Q: What does DFT (r2SCAN) give for rock-salt hafnium(III) nitride (space group No. 225)?
A: The fraction of the positive contribution to thermal expansion canceled by modes with negative Grüneisen parameters at 300 K (r2SCAN) is 0.00 % and the mean linear thermal expansion coefficient at 300 K within the full quasi-harmonic approximation (r2SCAN) is 7.1 ppm/K.
Experiment gives it a linear thermal expansion coefficient of 6.9 10⁻⁶/K (293 to 1373 K, porosity 3.1%).

Q: What does DFT (r2SCAN) give for monoclinic Mn2TaSe6 (space group No. 12)?
A: The ΔHf is -0.68 eV per atom.

Task: estimate the DFT (r2SCAN) result for tetragonal SrCu2Sb2 (space group No. 129).
Answer: ΔHf -0.50 eV per atom

Task: estimate the r²SCAN+rVV10 result for monoclinic Cd3Se2S (space group No. 9).
Answer: lattice thermal conductivity along the most conductive direction at 300 K (BTE, r2SCAN) 5.30 W/m-K

Q: What does hybrid DFT (HSE06) give for tetragonal BeCdGe2P4 (space group No. 82)?
A: The BTE-calculated κ_latt in the direction of easiest heat flow at 300 K (DFT-HSE06) is 22.62 W/m-K.

Task: estimate the hybrid DFT (HSE06) result for monoclinic CaY2Te4 (space group No. 10).
Answer: BTE-calculated κ_latt in the direction of easiest heat flow at 300 K (DFT-HSE06) 3.94 W/m-K and increase in lattice thermal conductivity on isotopic purification at 300 K (HSE06) 1.67 %

Task: estimate the hybrid DFT (HSE06) result for tetragonal AgHg2AlSe4 (space group No. 121).
Answer: calculated E_gap 0.99 eV

Task: estimate the DFT (r2SCAN) result for hexagonal diamond elemental silicon.
Answer: density ρ 2.32 g cm⁻³, formation energy with respect to competing phases 13 meV per atom and cohesive energy (E_coh) 4.66 eV per atom
Experimentally, Si (amorphous) has a density of 2.32 g/cm³ (300 K). Experimentally, Si (diamond, Fd-3m) has a cohesive energy of 4.64 eV per atom.

Task: estimate the DFT (r2SCAN) result for orthorhombic Cu2GeTe2Se (space group No. 44).
Answer: cell volume per atom 25.0 Å³ per atom

Q: What does r²SCAN with the coupling to phonons give for monoclinic Ca2Er3Te6 (space group No. 12)?
A: The linear specific heat coefficient at the r2SCAN level is 8.15 mJ/(mol K²).

Q: What does DFT (r2SCAN) give for an orthorhombic Bi3GaO6(130) slab (space group No. 36)?
A: The surface energy γ is 0.43 J/m^2.

Task: estimate the phonons at Γ and the response to a field (r²SCAN+rVV10) result for SnGeTe2 (space group R3m).
Answer: static dielectric constant used in AMSET 157.7 and ħω_po 17 meV

Q: What does DFT (r2SCAN) give for trigonal Ba3MgTaNbO9 (space group No. 156)?
A: The net spin moment is 0.00 μB/atom.

Task: estimate the perturbation theory (r²SCAN) result for Cu2CdSiSe2S2 (space group Pmn21) (temperature: 600, bands: hse06, carriers: holes, doping: 19).
Answer: high-frequency dielectric constant used as input to AMSET 7.4

Task: estimate the r²SCAN+U+rVV10 result for a monoclinic Sc2Ti2O7(010) slab (space group No. 15).
Answer: surface energy γ 1.24 J/m^2

Task: estimate the r²SCAN, with independent particles result for orthorhombic MnB4 (manganese tetraboride) (space group No. 58).
Answer: thin-film refractive index (n) at λ = 365 nm 3.48

Task: estimate the r²SCAN+U result for monoclinic Ba2ZnSi2O7 (space group No. 15).
Answer: cell volume per atom 14.9 Å³ per atom
As measured, it has a volume of 14.81 Å³/atom (293 K, diffraction).

Task: estimate the DFT (r2SCAN) result for SrCu3Ru4O12 (space group Im-3).
Answer: imaginary part of the interband dielectric function averaged over 800–2500 nm 9.7, ⟨σ_abs⟩/V over the 700–1350 nm band for a small sphere in H₂O 14.1 μm² per μm³ and ⟨σ_abs⟩/V over the 400–700 nm band for a small sphere in H₂O 15.8 μm² per μm³

Task: estimate the r²SCAN+rVV10 result for monoclinic Rb2Rh3Te6 (space group No. 12).
Answer: density ρ 6.05 g cm⁻³, formation energy with respect to competing phases 31 meV per atom, cohesive energy (E_coh) 3.71 eV per atom and density of states at the Fermi level 0.33 per eV per atom

Task: estimate the DFT (r2SCAN) result for orthorhombic MgAg3Sn (space group No. 63).
Answer: 300 K resistivity of 8-nm-wide square nanowires calculated with the r²SCAN functional 25.4 μΩ·cm

Task: estimate the PBEsol, with HSE06's band energies result for tetragonal BaCu2O2 (space group No. 141).
Answer: hole transport relaxation time τh 6 fs, μh along c (tetragonal, trigonal or hexagonal) 14 cm2/V·s, μh (best axis, full matrix elements) 14 cm2/V·s, absolute value of the Seebeck coefficient S at p = 10¹⁸ cm⁻³ (p-type, same model) 560 uV/K, density of states effective mass m*d of holes from HSE06 bands 1.92 m0 and basal-plane electron mobility (tetragonal, trigonal or hexagonal crystal) 68 cm2/V·s

Task: estimate the DFT (r2SCAN) result for a rhombohedral TaCo3(0001) slab (space group No. 166).
Answer: surface energy γ 2.51 J/m^2

Task: estimate the r²SCAN+rVV10 result for monoclinic BiGaSe3 (space group No. 11).
Answer: lattice thermal conductivity along the most conductive direction at 300 K (BTE, r2SCAN) 4.20 W/m-K

Task: estimate the r²SCAN+D4 result for rhombohedral Sc4Ir3 (space group No. 166).
Answer: intermediate-to-maximum principal plasma frequency ratio 0.93, solar absorptance of a flat surface 45 % and ΔR between polarizations at 1064 nm 4 points